Within DFT (r2SCAN), gold (space group Im3̄m) is found to have a density of states within about 0.4 eV of the Fermi level of 0.271 states/eV per atom.
NbPd (space group P4/mmm) was studied in SCAN+rVV10, where its volume equals 15.8 Å³/atom.
Within vdW-DF3-opt1, Au incorporated on the Ag sublattice (Au_Ag) in Bi₆AgPt (space group R3̄) (1 in 4) (remark: doubtful) is found to have a density of states within about 0.4 eV of the Fermi level of 0.485 states/eV per atom.
The (11-20) surface of Ba2CuZn (space group R3m) (6.7 Å film) was studied in hybrid DFT (HSE06) (remark: doubtful: it includes the strain energy of another functional's geometry), where its surface energy equals 0.47 J/m2.
The (110) surface of V3PdCu (space group I4mm) (4.2 Å film) was studied in HSEsol, where its density of states within about 0.2 eV of the Fermi level equals 0.725 states/eV per atom.
Within MACE-MPA-0 (machine-learned potential), AlCu₃Ti₂ (space group P6₃/mmc) is found to have a shear modulus (Hill average) of 58.84 GPa, a Young's modulus (Hill average) of 153.7 GPa, an elastic constant C11 of 229.3 GPa, an elastic constant C12 of 90.74 GPa, an elastic constant C13 of 86.63 GPa and an elastic constant C33 of 203.2 GPa.
Within DFT (LDA), Si incorporated on the Ga sublattice (Si_Ga) in GaKSb₄ (space group Pnma) (1 in 8) is found to have a calculated gap between filled and empty levels of 0.000 eV.
Bi incorporated on the Zr sublattice (Bi_Zr) (site 2 of 2) in GaZr₄N₂S (space group P6̄m2) (1 in 16) was studied in r²SCAN+SOC (remark: doubtful), where its substitution energy equals 3.55 eV.
Within DFT (r2SCAN), a (001) film of Y2GeSb (about 8 Å thick (on the ordered crystal's own axes), with Lu for the outermost Y) is found to have a density of states within about 0.2 eV of the Fermi level of 0.368 states/eV per atom.
Within DFT (r2SCAN), Sb incorporated on the Bi sublattice (Sb_Bi) (site 2 of 2) in Bi₂IrLiO₆ (space group R3) (1 in 6) (remark: doubtful) is found to have a substitution energy of -0.13 eV.
Mn incorporated on the Rh sublattice (Mn_Rh) in RhNb (space group P4/mmm) (1 in 16) was studied in hybrid DFT (HSE06) (remark: doubtful), where its net spin moment of the cell equals 3.015 μB.
A neutral Ga-on-In antisite defect (Ga_In) (site 3 of 3) in ordered In₀.₆₂₅Ga₀.₃₇₅As (space group P3m1) (32-atom cell, from the pure elements) was studied in vdW-DF2 (remark: doubtful: it includes the strain energy of another functional's geometry), where its formation energy equals -0.67 eV.
Within SevenNet-l3i5+D3(BJ) (machine-learned potential), Mg4NiO5 (space group C2/m) is found to have a shear modulus (Hill average) of 108.2 GPa, a Young's modulus (Hill average) of 267.3 GPa, a Poisson's ratio (Hill average) of 0.235, a longitudinal speed of sound in a polycrystal of 8.586 km/s, a transverse speed of sound in a polycrystal of 5.052 km/s and an elastic Debye temperature of 794.4 K.
VZnAgO₄ (100) (space group I4̄) (12.6 Å film) was studied in DFT (LDA), where its electron affinity equals 5.16 eV.
Within DFT (r2SCAN), ruthenium diboride (100) (space group Pmmn) (4.3 Å film) is found to have a calculated band gap of 0.00 eV. When bulk RuB2 (orthorhombic layered, puckered boron honeycomb, Pmmn) is measured, the band gap is 0 eV (metallic, no gap).
Within r²SCAN+rVV10, Ag incorporated on the Cu sublattice (Ag_Cu) (site 2 of 5) in AlCu₇Y₂ (space group P4̄m2) (1 in 28) is found to have a density of states within about 0.4 eV of the Fermi level of 0.493 states/eV per atom.
A neutral Al-on-In antisite defect (Al_In) in ordered ZrIn₀.₅Al₀.₅ (space group P4/mmm) (32-atom cell) was studied in hybrid DFT (HSE06) (remark: doubtful: the average over energy may be far from the value at the Fermi level itself, and can even change the other way), where its density of states within about 0.4 eV of the Fermi level equals 0.522 states/eV per atom.
Within DFT (r2SCAN), Rh₃Ru (space group I4/mmm) is found to have a density of states within about 0.2 eV of the Fermi level of 1.125 states/eV per atom.
Pd₃Se₂ (0001) (space group R32) (5.2 Å film) was studied in DFT (r2SCAN) (remark: doubtful: it includes the strain energy of another functional's geometry), where its surface energy equals 1.00 J/m2.
CuNiCo (space group P4/nmm) was studied in SCAN+rVV10, where its magnetic moment equals 0.78 μB/atom.
PdBaGe (space group P2₁3) was studied in DFT (r2SCAN), where its volume equals 26.3 Å³/atom.
barium metatantalate (112̄0) (space group P3̄1m) (8.0 Å film) was studied in PET-MAD-S 1.6+D3(BJ) (machine-learned potential), where its surface energy equals 1.13 J/m2.
Co incorporated on the Fe sublattice (Co_Fe) in Ir₇Fe (space group I4/mmm) (1 in 4) was studied in DFT (r2SCAN) (remark: doubtful: it includes the strain energy of another functional's geometry), where its substitution energy equals 0.53 eV.
Within DFT (r2SCAN), CaBaGe (100) (space group Pnma) (12.7 Å film) is found to have a surface energy of 0.91 J/m2.